DFT results

formula  space group  system  method  remark  result  measured
ordered In<sub>0.5</sub>Al<sub>0.25</sub>Ga<sub>0.25</sub>P<sub>0.25</sub>As<sub>0.75</sub>  Cm, No. 8  -  PBEsol  without LO-TO splitting  top zone-centre optical mode 383 1/cm  -
PdSn2  I4/mcm  -  PBEsol  -  V/N 20.6 Å3/atom  PdSn2 (I41/acd): volume 21.37 Å³/atom (diffraction)
NiAs-type ScTe  -  +2% isotropic strain within the (11-20) plane  r²SCAN  -  unit-cell edge length a 4.181 angstrom; cell length c 7.062 angstrom; volumetric mass density 5.464 g/cm3; mean nearest-neighbour (NN) spacing 2.965 angstrom; shortest bond length from Sc to its first coordination sphere 2.965 angstrom; maximum first-shell Sc–neighbour separation r<sub>max</sub> 2.988 angstrom  unstrained ScTe (NiAs type, P63/mmc): a = 4.12, c = 6.748 Å (298 K); unstrained ScTe (hexagonal, P63/mmc): density 5.65 g/cm³ (298 K)
SSc<sub>4</sub>  R-3m, No. 166  -  HSE06  -  calculated band gap E<sub>g</sub> 0.00 eV  -
α-P<sub>2</sub>Zn  P4<sub>3</sub>2<sub>1</sub>2, No. 96  uniaxial [001] strain of -0.75%  r2SCAN+D3(BJ)  -  one-third of the trace of the high-frequency dielectric tensor 9.021; mean long-wavelength refractive index 3.003  unstrained P2Zn (P41212): refractive index 3.115 (single crystal, at 632.8 nm, along c, 293 K)
MgPd<sub>9</sub>Zn<sub>2</sub>  P-3m1, No. 164  -  AM05  -  calculated band gap E<sub>g</sub> 0.00 eV  -
Mg<sub>4</sub>PdTl  I422, No. 97  -  HSE06  -  lowest optical phonon frequency at Γ (imaginary shown as negative) 68.67 1/cm  -
AlCu<sub>5</sub>Hf  P4/mmm, No. 123  -  M11-L  -  electronic density of states near the Fermi level (within about 0.2 eV) 0.355 states/eV per atom  -